Computed values

crystal  symmetry  case  theory  remark  result  expt.
UMoC2  Pnma  (102) surface  DFT (PBEsol)  -  work function 3.09 eV  -
orthorhombic BaIn2  Imma  -  r2SCAN meta-GGA  -  bulk modulus 35 GPa  -
monoclinic Ca7TiSn4Se16  C2/m  -  HSEsol  the magnetic order is undecided  net moment 0.00 μB/atom  -
trigonal GaGeO3  P-31m  -  r²SCAN for the defects, against the other code's G0W0 band edges  -  p-type doping limit above G0W0's valence-band top 3.01 eV; n-type doping limit below G0W0's conduction-band bottom 0.76 eV  -
face-centered cubic rhenium  -  -  r2SCAN meta-GGA  -  volume 14.8 Å³/atom  Re (P63/mmc): volume 14.71 Å³/atom (diffraction)
rhombohedral Y6UO12  R-3  (0001) surface plane  r2SCAN meta-GGA  -  surface energy 0.88 J/m2  -
YSBr  Pmmn  -  HSE06 hybrid DFT  -  calculated least direct gap 3.84 eV  -
cubic ScNi2Ga  Fm-3m  -  r2SCAN meta-GGA  -  density 7.18 g/cm³; energy above competing phases 26 meV/atom; cohesive energy 4.60 eV/atom; states at Fermi level 0.57 per eV per atom  -
orthorhombic calcium metastannate  Pnma  -  G0W0@r²SCAN  -  calculated band gap by G0W0 4.78 eV  band gap 4.6 eV (powder, diffuse reflectance)
trigonal Zr2N  P-3m1  -  r2SCAN meta-GGA  -  volume 16.4 Å³/atom  -
triclinic ordered TiGe0.25Si1.75  P-1  (20-1) surface plane  r2SCAN meta-GGA  -  work function 4.48 eV  -
tetragonal ordered W0.4Mo0.6  I4/mmm  (001) surface plane, sites: 1  RPA, on RPBE's structures  -  adsorption energy of N in the RPA -2.35 eV; adsorption energy of O in the RPA -1.38 eV; adsorption energy of N less that of O in the RPA -0.96 eV  -
monoclinic KPrMo2O8  C2/c  (110) surface plane  r2SCAN meta-GGA  -  surface energy 0.61 J/m2  -
Cs8Cu16PtV7Se32  P1  -  r²SCAN+rVV10  -  volume 25.9 Å³/atom  -
orthorhombic Lu6Co2In  Immm  -  r2SCAN meta-GGA  -  density 10.21 g/cm³; energy above competing phases 8 meV/atom; cohesive energy 4.46 eV/atom; states at Fermi level 0.63 per eV per atom  -
triclinic Hf14ZrMoO32  P1  -  r2SCAN meta-GGA  the magnetic order is undecided  largest atomic moment 1.08 μB; magnetisation 0.04 T; lead of parallel spins over the best other order 0.0 meV per magnetic atom  -